Calculated properties

compound & space group & measured & theory & remark & net magnetic moment μ [μB per atom] \\
\hline
hexagonal Be$_{3}$BN$_{3}$ & P6$_{3}$cm, #185 & - & PBE & - & 0.00 \\
monoclinic PtO$_{2}$ & P2$_{1}$/c, #14 & - & r2SCAN+rVV10 & - & 0.00 \\
rhombohedral Th$_{3}$O$_{5}$F$_{2}$ & R-3m, #166 & - & r2SCAN & - & 0.00 \\
monoclinic NiCoFe$_{2}$Se$_{8}$ & P2/m, #10 & - & r2SCAN+rVV10 & - & 0.25 \\
hexagonal KSe & P-62m, #189 & - & PBE & - & 0.00 \\
orthorhombic V$_{2}$O$_{3}$F & Pca2$_{1}$, #29 & - & r2SCAN+U+rVV10 & - & 0.50 \\
orthorhombic-II ZrO$_{2}$ & - & - & r2SCAN & - & 0.00 \\
rhombohedral CrCl$_{3}$ & R-3, #148 & CrCl3 (rhombohedral low-temperature phase, R-3): saturation moment per atom = 0.75 μB (in a saturating field, 2 K, magnetization) & PBE & - & 0.75 \\
Cs2AgGaBr6 & R-3m & - & r2SCAN+rVV10 & - & 0.00 \\
LaCo9Si4 & I4/mcm & - & r2SCAN & the magnetic order is undecided & 0.72 \\
orthorhombic CsRbBa$_{2}$Br$_{6}$ & Immm, #71 & - & r2SCAN & - & 0.00 \\
BaPtS & P213 & - & r2SCAN & - & 0.00 \\